At the DFT-PBE level, the (010) surface of ZrTiO4 (Pc) (10.0 Å film) shows a calculated electronic band gap of 2.92 eV. As measured, bulk ZrTiO4 (alloy, Pbcn) has a band gap of 3.65 eV (diffuse reflectance at room temperature).

According to DFT (r2SCAN), a TaNbCN(010) slab (Cm) (4.5 Å thick film) has a calculated electronic band gap of 0.00 eV.

According to PW91, a Hg2PBr(11-20) slab (R3m) (8.7 Å thick film) has a calculated electronic band gap of 1.37 eV.

At the PBE0 level, Si6SnGe5 (P31m) shows a calculated electronic band gap of 1.55 eV.

At the WC level, a NiAs-type VP(10-10) slab (P6_3/mmc) (10.7 Å thick film) shows a calculated electronic band gap of 0.00 eV.

According to DFT (r2SCAN), an ultrathin sheet of orthorhombic GeS (1 layer thick) has a calculated electronic band gap of 2.00 eV. Experimentally, GeS (Pnma) has a band gap of 1.6 eV (nanostructure, 60 layers, absorption edge).

According to hybrid DFT (HSE06), the (11-20) surface of GaAlPSb (P3m1) (4.1 Å film) has a calculated electronic band gap of 2.29 eV.

According to HSE06@PBE, NaLiTaNbO6 (C2) has a calculated electronic band gap of 5.93 eV.

According to hybrid DFT (HSE06), an ordered Si0.5Ge0.25Sn0.25(11-20) slab (R3m) (H-capped slab of thickness 4.1 Å) has a calculated electronic band gap of 2.78 eV.

At the GLLB-SC level, Sc2Ge2S5 (P-3m1) shows a calculated electronic band gap of 1.56 eV.

At the revTPSS level, Al3NAs2 (I-4m2) shows a calculated electronic band gap of 0.29 eV.

At the HSE06+D3(BJ) level, CaZn2P2 (C2/m) shows a calculated electronic band gap of 1.51 eV.